DFT results

Experimentally, NbPd3 (I4/mmm) has a = 3.87, c = 7.96 Å (diffraction). Within DFT-PBE, D022 NbPd3 in I4/mmm is found to have a lattice parameter along the a axis of 3.932 Å, a cell length c of 8.082 Å, a density of 10.96 g/cm^3, a mean NN distance of 2.780 Å and a shortest nearest-neighbor distance of 2.780 Å.
Within DFT-PBEsol, orthorhombic ordered Sn₀.₂₅Ge₀.₇₅O₂ in Immm is found to have a lattice parameter along the a axis of 5.949 Å, a unit cell dimension b of 6.353 Å and a cell length c of 6.442 Å.
Within PBE+D3(BJ), a bismuth-for-selenium substitution (next to 3 Mo) in monoclinic WMo₃S₅Se₃ in Pm (1 out of 6) is found to have a lattice parameter along the a axis of 5.538 Å, a unit cell dimension b of 3.204 Å, a cell length c of 12.60 Å, an average nearest-neighbor distance at the 3-coordinate dopant site of 2.873 Å and a relative variation of the volume per atom of 2.003 %.
In experiments on Ag3Sn (Pmmn), a = 2.99, c = 4.81 Å (on the paper's own axes) and the density is 9.83 g/cm³ (aged filings). ε-Ag3Sn in Pmmn was studied in DFT-PBEsol, where its lattice parameter along the a axis equals 4.787 Å, its unit cell dimension b equals 5.924 Å, its cell length c equals 5.123 Å, its density equals 10.11 g/cm^3, its mean NN distance equals 2.918 Å and its shortest nearest-neighbor distance equals 2.909 Å.